DFT results

Calculations on WMo3 (Cmme) with PBE yield a lattice parameter along the a axis of 3.165 Å, a b lattice parameter of 4.477 Å, a c-axis lattice parameter of 17.91 Å, a mass density of 12.34 g cm⁻³, an average nearest-neighbor distance ⟨d$_{NN}$⟩ of 2.737 Å and a shortest interatomic distance of 2.735 Å.

With PBEsol, we obtain for BaSi$_{2}$ (P6/mmm) a lattice parameter along the a axis of 4.105 Å, a c-axis lattice parameter of 5.003 Å, a mass density of 4.400 g cm⁻³, an average nearest-neighbor distance ⟨d$_{NN}$⟩ of 2.729 Å and a shortest interatomic distance of 2.370 Å. Measurements on it find a = 4.39, c = 4.83 Å (diffraction). Measurements on BaSi2 (orthorhombic BaSi2 type, Pnma) find a density of 3.68 g/cm³.

Calculations on Pb substituting for Ga in SrLaGaO4 (I4mm) (1 in 5) with PBEsol yield a lattice parameter along the a axis of 3.938 Å, a c-axis lattice parameter of 12.62 Å, a mean dopant–neighbour distance over the 6 closest atoms of 2.263 Å and a relative change in volume per atom of 6.324 %.

Calculations on LiBiF$_{6}$ (R$\bar{3}$) with PBE yield a lattice parameter along the a axis of 5.382 Å and a c-axis lattice parameter of 14.19 Å. In the lab, it shows a = 5.18 Å (powder).

Calculations on TiWSi4 (F222) with PBE yield a lattice parameter along the a axis of 4.690 Å, a b lattice parameter of 8.306 Å, a c-axis lattice parameter of 8.581 Å, a mass density of 6.836 g cm⁻³, an average nearest-neighbor distance ⟨d$_{NN}$⟩ of 2.519 Å and an avg. distance from W to its 10 NNs of 2.675 Å.

With PBE+D3(BJ), we obtain for Sb substituting for W in WMoS2Se2 (P-6m2) (25% Sb) a lattice parameter along the a axis of 3.303 Å, a c-axis lattice parameter of 12.26 Å, a mean dopant–neighbour distance over the 6 closest atoms of 2.564 Å and a relative change in volume per atom of 4.142 %.

With r2SCAN+D3(BJ), we obtain for a tin-on-molybdenum substitution (site 1 of 2) in ordered W$_{0.25}$Mo$_{0.75}$Se$_{2}$ (P$\bar{6}$m2) (1 in 9) a lattice parameter along the a axis of 3.343 Å, a c-axis lattice parameter of 25.97 Å, a mean dopant–neighbour distance over the 6 closest atoms of 2.700 Å and a relative change in volume per atom of 2.248 %.

Calculations on NbP (I41md) with r2SCAN yield a lattice parameter along the a axis of 3.336 Å and a c-axis lattice parameter of 11.45 Å. As measured, it has a = 3.331, c = 11.365 Å.

With PBE, we obtain for Mg$_{3}$ZnN (R$\bar{3}$m) a lattice parameter along the a axis of 6.064 Å and a c-axis lattice parameter of 7.420 Å.

Calculations on HfZrCN (R3m) with r2SCAN yield a lattice parameter along the a axis of 3.260 Å and a c-axis lattice parameter of 16.02 Å.

With r2SCAN, we obtain for a two-dimensional structure of SnPt$_{2}$S$_{2}$Se$_{4}$ a lattice parameter along the a axis of 6.372 Å, a b lattice parameter of 11.05 Å, an average nearest-neighbor distance ⟨d$_{NN}$⟩ of 2.469 Å, a thickness d from the bottommost to the topmost atom of 2.880 Å and an avg. distance from Se to its 3 NNs of 2.574 Å.

Calculations on C substituting for As (next to 1 Ga and 3 In) in CuPt-ordered InGaAs2 (R3m) (1 in 14) with PBEsol yield a lattice parameter along the a axis of 4.093 Å, a c-axis lattice parameter of 20.13 Å, a mean dopant–neighbour distance over the 4 closest atoms of 2.137 Å and a relative change in volume per atom of -4.559 %.